Calculated properties

CuSnO₂ in P4mm was studied in PBE+D3(BJ), where its density of states within about 0.2 eV of the Fermi level equals 0.432 states/eV per atom, its mean Fermi velocity equals 3.308 10⁵ m/s, its shear modulus (Hill average) equals 15.80 GPa, its Young's modulus (Hill average) equals 41.65 GPa, its elastic constant C11 equals 140.4 GPa and its elastic constant C12 equals 86.93 GPa.
Within hybrid DFT (HSE06), InGa₂N₃ in P6₃mc is found to have a theoretical smallest direct gap of 1.565 eV.
PbFCl-type YOCl (+3% isotropic strain within the (001) plane) was studied in rev-vdW-DF2, where its hole mass (harmonic mean over directions) equals 1.031 m_e.
Within DFT (PBE), InGa3P3As in P3m1 is found to have an energy of formation of -0.32 eV/atom.
WMo3Ir2Pt2 in Pmm2 (+2.4% uniaxial strain along [010]) was studied in DFT (PBEsol), where its lattice constant a equals 4.410 Å, its lattice constant b equals 5.602 Å, its lattice constant c equals 4.830 Å, its density equals 17.34 g/cm³, its mean distance to the nearest neighbour equals 2.724 Å and its shortest distance from Mo to its first shell of neighbours equals 2.723 Å.
ZrNiCu in P-62m was studied in DFT (r2SCAN), where its density of states within about 0.2 eV of the Fermi level equals 0.701 states/eV per atom.
FeNiN in P4/mmm was studied in PET-OMat-S (machine-learned potential), where its volume equals 9.7 Å³/atom.
Within DFT (r2SCAN), Zn5S4Se in I-4m2 (-1.2% biaxial strain in the (001) plane) is found to have a lattice constant a of 3.805 Å, a lattice constant c of 27.57 Å, a density of 4.445 g/cm³, a mean distance to the nearest neighbour of 2.341 Å, a shortest distance from Se to its first shell of neighbours of 2.421 Å and a longest distance from Se to its first shell of neighbours of 2.421 Å.
Within PBE+D3(BJ), InGaSe₂Te in R3m (pressurized to 2 GPa) is found to have a lattice constant a of 3.931 Å, a lattice constant c of 26.35 Å, a density of 6.640 g/cm³, a mean distance to the nearest neighbour of 2.703 Å, a shortest distance from In to its first shell of neighbours of 2.672 Å and a longest distance from In to its first shell of neighbours of 2.876 Å.
W5Ir in Cmmm (at 7.5 GPa) was studied in PW91, where its density of states within about 0.2 eV of the Fermi level equals 0.841 states/eV per atom.
Within MACE-MPA-0 (machine-learned potential), Ta₂TiC₃ in Immm is found to have a volume of 10.8 Å³/atom.
Within DFT (r2SCAN), an atomically thin sheet of Sn₂PtS₄Se₂ (-1.6% in-plane biaxial strain) is found to have an ionization energy of 6.44 eV.
Within PET-OMAD-S (machine-learned potential), HfO₂ in P4₂/nmc (uniaxial strain ε = +3% along [100]) is found to have a lowest optical phonon at the zone centre (negative if imaginary) of -87.46 cm⁻¹.
Within DFT (PBE), PdCuSn₂ in P3m1 is found to have a volume of 19.9 Å³/atom.
Within PBE+D3(BJ), ZrWMo₂S₈ in Pmm2 (+2% uniaxial deformation along [100], cell otherwise fixed) (remark: doubtful: the average over energy may be far from the value at the Fermi level itself, and can even change the other way) is found to have a density of states within about 0.4 eV of the Fermi level of 0.305 states/eV per atom.
ScGaO3 in Cm (on the lattice of InGaO3) was studied in RPBE, where its theoretical smallest direct gap equals 2.870 eV.
stannite Ag₂ZnSnS₄ (-1.5% isotropic strain within the (110) plane) was studied in optB88-vdW (remark: doubtful: the gap is so narrow that the bands may be crossed or inverted), where its theoretical band gap equals 0.10 eV.
Within DFT-LDA, Bi₃SbSe₆ in R3m is found to have a volume of 26.8 Å³/atom.
Measurements on NaO4I (I41/a) at ambient pressure find a volume of 14.18 Å³/atom (diffraction). Within DFT (PBE), tetragonal scheelite NaO₄I (pressurized to 3 GPa) is found to have a volume of 13.7 Å³/atom.
Within DFT (r2SCAN), epsilon-LiV₂O₅ is found to have a theoretical band gap of 0.40 eV.
Within MACE-MPA-0 (machine-learned potential), Ta₅Nb₃C₈ in R3̄m (remark: without LO-TO splitting) is found to have a top optical phonon of 679 cm-1.
MgCd₂ZnO₄ in P3m1 was studied in SevenNet-l3i5 (machine-learned potential), where its volume equals 14.6 Å³/atom.
Within DFT (PBEsol), TaMoGe₂Si₂ in Amm2 is found to have a density of states within about 0.2 eV of the Fermi level of 0.294 states/eV per atom.
Within DFT-LDA, SiSn in Pmma (uniaxial strain ε = -3% along [010]) is found to have a volume of 25.8 Å³/atom.
NaOH in R3m was studied in GW (G0W0@PBE), where its theoretical smallest direct gap equals 6.317 eV.
Within DFT (PBEsol), ScInAl₂N₄ in I4̄ (+2.4% uniaxial deformation along [001], cell otherwise fixed) is found to have an energy relative to the unstrained cell of 4.485 meV/atom and a uniaxial stress, positive in tension of 4.814 GPa.
Within DFT (PBEsol), In2GeSiO7 in Cm (-1.5% biaxial strain in the (001) plane) is found to have a longest distance from In to its first shell of neighbours of 2.258 Å and a strain normal to the (001) plane of 1.547 %.
Fe4Co3Ni in P4/mmm was studied in DFT (PBE) (remark: doubtful: it includes the strain energy of another functional's geometry), where its energy of formation equals -0.02 eV/atom.
VCo₂NiSi₂ in Pmc2₁ was studied in revPBE, where its density of states within about 0.4 eV of the Fermi level equals 0.902 states/eV per atom, its spin polarisation near the Fermi level equals 17.23 % and its largest spin moment on one atom equals 0.881 μB.
Within DFT (PBEsol), Zr3HfO8 in P-4m2 (+1% biaxial strain in the (001) plane) is found to have a volume of 11.2 Å³/atom.
Measurements on InPS4 (I-4) at ambient pressure find a volume of 23.87 Å³/atom (diffraction). InPS₄ in I4̄ (pressurized to 2 GPa) was studied in PET-OMAD-S+D3(BJ) (machine-learned potential), where its volume equals 20.9 Å³/atom.
Within r²SCAN+SOC, Pt₂GeSi in Pmn2₁ is found to have a theoretical band gap of 0.00 eV.